Simulation summary

GGA-PBE gives hexagonal Ti₇Co₆B₈ (#175) a largest spin moment on one atom of 0.000 μB.

r²SCAN predicts that NaCrSi2O6 (C2/c) has a largest spin moment on one atom of 2.870 μB. Experimentally, NaCrSi2O6 (C2/c) has an ordered moment of 2.3 μB (for Cr).

PBE+U predicts that Na3GdI6 (C2) has a largest spin moment on one atom of 6.870 μB.

GGA-PBE gives rhombohedral Mn₄O₃S₃ (#155) a largest spin moment on one atom of 3.865 μB.

PBE+U predicts that grattarolaite (Fe₃PO₇) has a largest spin moment on one atom of 4.260 μB. As measured, Fe3PO7 (R3m) has an ordered moment of 4.14 μB (rhombohedral, for Fe, neutron powder diffraction).

r²SCAN gives triclinic La₅Re₃NiO₁₆ (#2) a largest spin moment on one atom of 1.640 μB.

r²SCAN+rVV10 predicts that orthorhombic vanadium(III) oxychloride (#59) (+2.25% (001) biaxial strain, out-of-plane dimension fixed) has a largest spin moment on one atom of 1.543 μB, an energy relative to the unstrained cell of 10.71 meV/atom and a mean in-plane stress, positive in tension of 4.503 GPa. When VOCl (Pmmn) is measured, the ordered moment is 1.3 μB (for V, roughly, at 2 K, by neutron diffraction, on a powder).

r²SCAN gives monoclinic Li₂VO₃ (#9) a largest spin moment on one atom of 0.864 μB.

HSE03 predicts that AgFeF4 (Cmmm) (-1.5% uniaxial strain along [100]) has a largest spin moment on one atom of 4.312 μB.

DFT-LDA predicts that orthorhombic Mn₄Se₃Te (#25) (-1.2% [100] uniaxial strain) has a largest spin moment on one atom of 3.874 μB.

LDA (VWN) predicts that colquiriite-type LiCaVF₆ (#163) has a largest spin moment on one atom of 1.648 μB.

LAK gives perovskite gadolinium scandate a largest spin moment on one atom of 6.707 μB.

DFT-LDA predicts that antiferrodistortive europium titanate (+2.4% equibiaxial strain in (001)) has a largest spin moment on one atom of 6.480 μB, an energy relative to the unstrained cell of 13.63 meV/atom and a mean in-plane stress, positive in tension of 7.823 GPa.

PBE+U gives triclinic Pb₃Cr₂Ge₄O₁₄ (#1) a largest spin moment on one atom of 2.890 μB.

PBE+U predicts that rhombohedral Rb₂FeNiF₆ (#160) has a largest spin moment on one atom of 3.770 μB.

r²SCAN gives Li3Ni3MnO8 (C2/m) a largest spin moment on one atom of 2.890 μB.